DFT results

| Crystal | Symmetry | Theory | Result | measured |
|---|---|---|---|---|
| orthorhombic lithium metagallate | Pna2_1 | optB86b-vdW | unit-cell edge length a 5.424 Å; lattice constant b 6.384 Å; c-axis length 5.044 Å | a = 5.406, c = 5.013 Å (on the paper's own axes) |
| orthorhombic CsPbI2Br | Pnma | r2SCAN+rVV10, corrected for spin-orbit coupling | calculated min. direct gap 1.08 eV | - |
| skutterudite LaRu4Sb12 | - | vdW-DF2 | shear modulus (isotropic average) 38.4 GPa; Young's modulus (isotropic average) 97.1 GPa; orientation-averaged Poisson's ratio 0.262; elastic constant C11 138 GPa; elastic constant C12 33.2 GPa; elastic constant C13 33.2 GPa | C11 = 167.6 GPa (single crystal, 77 K, ultrasound) |
| CeSn3 | Pm-3m | r2SCANh | unit-cell edge length a 4.745 Å | a = 4.711 Å (cubic) |
| rock-salt calcium monotelluride | - | LDA | shear modulus (isotropic average) 27.8 GPa; Young's modulus (isotropic average) 68.9 GPa; orientation-averaged Poisson's ratio 0.241; elastic constant C11 104 GPa; elastic constant C12 14.3 GPa; elastic constant C13 14.3 GPa | - |
| zinc-blende ZnS | - | LDA | volume 19 Å³/atom | volume = 20.51 Å³/atom (diffraction) |
| orthorhombic disodium metasilicate | Cmc2_1 | B3LYP | calculated min. direct gap 6.24 eV | - |
| orthorhombic CaBi2 | Cmcm | r2SCAN+D3 | unit-cell edge length a 4.723 Å; lattice constant b 17.155 Å; c-axis length 4.496 Å | a = 4.697, b = 17.069, c = 4.613 Å (diffraction, on the paper's own axes) |